Calculated properties

Measurements on NiSi (Pnma) find a volume of 12.15 Å³/atom (diffraction). At the GFN1-xTB (tight binding) level, MnP-type NiSi (remark: doubtful: it relaxed to a cell whose proportions differ from the given one's by over 8%) shows an atomic volume of 13.9 Å^3/atom.
At the r2SCAN+rVV10 level, ordered SnS0.25Se0.75 [Cc] (remark: doubtful: the k-mesh, or the interpolation on it, may be too coarse) shows an atomic volume of 26.2 Å^3/atom.
When SrTiO3 (Pm-3m) is measured, the volume is 11.91 Å³/atom (diffraction). At the DFT-PBEsol level, cubic SrTiO3 (started as Pm-3m) shows an atomic volume of 11.8 Å^3/atom.
At the PET-OMat-S (machine-learned potential) level, ordered LiBr0.5I0.5 [R3m] shows an atomic volume of 29.4 Å^3/atom.
According to MACE-MPA-0+D3(BJ) (machine-learned potential), Rb2Pd3Se4 [Fddd] has an atomic volume of 26.0 Å^3/atom.
At the optB88-vdW level, ordered GeS0.5Se0.5 [R-3m] shows an atomic volume of 22.2 Å^3/atom.
At the DFT-PBEsol level, Co3Ni [P2/m] (+1.5% uniaxial strain along [001]) shows an atomic volume of 10.4 Å^3/atom.
As measured, RuAl (Pm-3m) has a volume of 13.39 Å³/atom (diffraction). According to DFT (LDA), B2 RuAl [Pm-3m] has an atomic volume of 12.9 Å^3/atom.
According to GFN1-xTB (tight binding), CoNiSi2 [Pmn21] (+3% biaxial strain in the (100) plane) has an atomic volume of 13.1 Å^3/atom.
According to MACE-MPA-0 (machine-learned potential), ordered In0.75Al0.25Sb [R3m] has an atomic volume of 34.5 Å^3/atom.
At the DFT-PBE level, Tm3Ni6Al2 [Im-3m] shows an atomic volume of 15.7 Å^3/atom.
At the Stillinger-Weber (force field) level, Cd2SSe [Pm] (-0.5% uniaxial strain along [100]) shows an atomic volume of 26.2 Å^3/atom.